DFT results

Formula & Symmetry & Case & Method & Result & lab value \\
\hline
orthorhombic Fe2Pt3PdNi2 & #65 & point defect Co(Fe), doped with 12.5% cobalt & GGA-PBE & unit-cell edge length a 7.338 Å; unit cell dimension b 7.704 Å; c 3.873 Å; average nearest-neighbor distance at the 12-coordinate dopant site 2.683 Å; change in cell volume per atom -0.281 % & - \\
Si3C & - & (11-20) film, about 8 Å thick & GGA-PBEsol & unit-cell edge length a 5.727 Å; unit cell dimension b 6.290 Å; avg. NN distance r_NN 1.995 Å; height difference Δz between the highest and lowest atoms 7.999 Å & - \\
monoclinic Si & #12 & point defect Bi(Si) (site 2 of 4), 1/32 substitution & r²SCAN & unit-cell edge length a 13.91 Å; unit cell dimension b 3.925 Å; c 6.331 Å; average nearest-neighbor distance at the 4-coordinate dopant site 2.686 Å; change in cell volume per atom 2.480 % & - \\
CoPtNi & P3m1 & - & GGA-PBEsol & unit-cell edge length a 2.622 Å; c 6.194 Å & - \\
orthorhombic PdNiGeSi & #31 & - & GGA-PBE & unit-cell edge length a 3.436 Å; unit cell dimension b 5.590 Å; c 6.029 Å; density 7.623 g/cm^3; avg. NN distance r_NN 2.393 Å; shortest interatomic distance d_min 2.353 Å & - \\
rhombohedral ZnSiN2 & #160 & point defect B(Si), doped with 14.3% boron & GGA-PBE & unit-cell edge length a 3.046 Å; c 15.61 Å; avg. dopant–NN distance 1.426 Å; change in cell volume per atom -3.170 % & - \\
MoSSe & P-6m2 & Br substituting for S, 1 in 8 & PBE+D3(BJ) & unit-cell edge length a 3.225 Å; c 12.47 Å; average nearest-neighbor distance at the 3-coordinate dopant site 2.646 Å; change in cell volume per atom 1.677 % & - \\
21R-SiC & - & point defect B(C) (site 1 of 7), doped with 4.76% boron & GGA-PBE & unit-cell edge length a 3.103 Å; c 53.44 Å; average nearest-neighbor distance at the 4-coordinate dopant site 1.951 Å; change in cell volume per atom 1.072 % & - \\
L12 Pd3Pt & - & - & GGA-PBEsol & unit-cell edge length a 3.881 Å & - \\
Hf2Zr3NbN6 & P3m1 & W substituting for Nb, 1 in 4 & GGA-PBEsol & unit-cell edge length a 3.104 Å; c 16.37 Å; average nearest-neighbor distance at the 6-coordinate dopant site 2.178 Å; change in cell volume per atom -0.275 % & - \\
trigonal ordered WSe1.5Te0.5 & #164 & point defect Cl(Se) (site 1 of 3), 1/18 substitution & PBE+D3(BJ) & unit-cell edge length a 3.328 Å; c 26.03 Å; average nearest-neighbor distance at the 3-coordinate dopant site 2.514 Å; change in cell volume per atom -0.454 % & - \\
CdCl2-type NiCl2 & - & point defect Se(Cl), 12.5% Se-doped, under -4.5% (0001) epitaxial strain & PBE+D3(BJ) & unit-cell edge length a 3.293 Å; c 17.62 Å; average nearest-neighbor distance at the 3-coordinate dopant site 2.362 Å; change in cell volume per atom 0.052 % & - \\
rhombohedral ordered Ga1.5Al0.5O3 & #146 & point defect Sn(Ga) (site 2 of 3), 1/12 substitution & GGA-PBEsol & unit-cell edge length a 5.005 Å; c 13.42 Å; average nearest-neighbor distance at the 6-coordinate dopant site 2.129 Å; change in cell volume per atom 2.965 % & - \\
orthorhombic ordered Cd0.5Zn0.5O & #25 & with +1% equibiaxial strain parallel to (100) in the ordered crystal's frame & GGA-PBE & unit-cell edge length a 3.368 Å; unit cell dimension b 3.458 Å; c 5.018 Å & - \\
tetragonal La2AgCuSb4 & #115 & - & GGA-PBE & unit-cell edge length a 4.411 Å; c 10.74 Å & - \\
rhombohedral B2SbAs & #160 & - & r²SCAN & unit-cell edge length a 3.560 Å; c 34.88 Å; density 5.682 g/cm^3; avg. NN distance r_NN 2.131 Å; mean separation ⟨d⟩ between boron and its 4 closest neighbors 2.181 Å & - \\
rhombohedral GeSb2Te4 & #166 & - & GGA-PBEsol & unit-cell edge length a 4.247 Å; c 38.79 Å; density 6.797 g/cm^3; avg. NN distance r_NN 2.980 Å; shortest interatomic distance d_min 2.932 Å & a = 4.24, c = 41.125 Å (stable, layered), density 6.467 g/cm³ (stable, layered, calculated from lattice parameters) \\
orthorhombic ordered CdSe0.25Te0.75 & #25 & point defect Sb(Se), 1/4 substitution & r²SCAN & unit-cell edge length a 4.585 Å; unit cell dimension b 9.154 Å; c 6.461 Å; average nearest-neighbor distance at the 4-coordinate dopant site 2.763 Å; change in cell volume per atom 0.990 % & - \\
monoclinic ordered BiSbS1.5Te1.5 & #8 & - & r²SCAN+D3(BJ) & unit-cell edge length a 7.177 Å; unit cell dimension b 4.143 Å; c 19.80 Å; density 6.481 g/cm^3; avg. NN distance r_NN 2.911 Å; mean separation ⟨d⟩ between tellurium and its 3 closest neighbors 2.978 Å & - \\
cubic Sr3CdF8 & #221 & - & GGA-PBE & unit-cell edge length a 5.766 Å & - \\
cubic Rb2KAlF6 & #225 & point defect Na(K), 1/4 substitution & GGA-PBEsol & unit-cell edge length a 8.575 Å; average nearest-neighbor distance at the 6-coordinate dopant site 2.418 Å; change in cell volume per atom -2.752 % & - \\
Na3Hg & I4/mmm & - & GGA-PBEsol & unit-cell edge length a 5.386 Å; c 7.573 Å & - \\
rhombohedral La2ScAlO6 & #148 & point defect Ti(Sc), 1/4 substitution & GGA-PBEsol & unit-cell edge length a 5.528 Å; c 13.38 Å; average nearest-neighbor distance at the 6-coordinate dopant site 2.009 Å; change in cell volume per atom -0.876 % & - \\
rhombohedral ordered Cd0.5Zn0.5Se & #160 & - & GGA-PBEsol & unit-cell edge length a 4.138 Å; c 20.43 Å; density 5.521 g/cm^3; avg. NN distance r_NN 2.491 Å; mean separation ⟨d⟩ between selenium and its 4 closest neighbors 2.544 Å & - \\
MoSeTe & Pm & - & r²SCAN+D3(BJ) & unit-cell edge length a 6.138 Å; unit cell dimension b 3.381 Å; c 13.49 Å & - \\
cubic Rb2S & - & - & r²SCAN & unit-cell edge length a 7.773 Å; density 2.870 g/cm^3; avg. NN distance r_NN 3.366 Å; shortest interatomic distance d_min 3.366 Å & a = 7.65 Å, density 2.91 g/cm³ (293 K) \\
tetragonal NaLaHf2O6 & #121 & - & r²SCAN & unit-cell edge length a 5.654 Å; c 8.240 Å; density 7.753 g/cm^3; avg. NN distance r_NN 2.159 Å; mean separation ⟨d⟩ between hafnium and its 6 closest neighbors 2.064 Å & - \\
Ge5HfN8 & Pm & O substituting for N (site 1 of 8), 1 in 16 & GGA-PBE & unit-cell edge length a 8.133 Å; unit cell dimension b 3.187 Å; c 8.279 Å; average nearest-neighbor distance at the 3-coordinate dopant site 1.962 Å; change in cell volume per atom 1.499 % & - \\
Zr2CS MAX phase & #194 & point defect B(C), 1/8 substitution & GGA-PBEsol & unit-cell edge length a 3.398 Å; c 12.13 Å; average nearest-neighbor distance at the 6-coordinate dopant site 2.349 Å; change in cell volume per atom 0.744 % & - \\
hexagonal HfSi & #194 & - & GGA-PBE & unit-cell edge length a 3.741 Å; c 6.650 Å; density 8.511 g/cm^3; avg. NN distance r_NN 2.726 Å; shortest interatomic distance d_min 2.726 Å & HfSi (FeB type, Pnma): density 10.27 g/cm³ \\
orthorhombic ordered Hf0.25Zr0.75O2 & #25 & - & DFT-LDA & unit-cell edge length a 3.554 Å; unit cell dimension b 7.107 Å; c 5.104 Å & - \\
Ba2AlAs & - & thin film exposing the (010) face, slab thickness of about 8 Å, surface indexed in the ordered cell & GGA-PBE & unit-cell edge length a 4.341 Å; unit cell dimension b 12.38 Å; avg. NN distance r_NN 3.024 Å; height difference Δz between the highest and lowest atoms 5.180 Å & - \\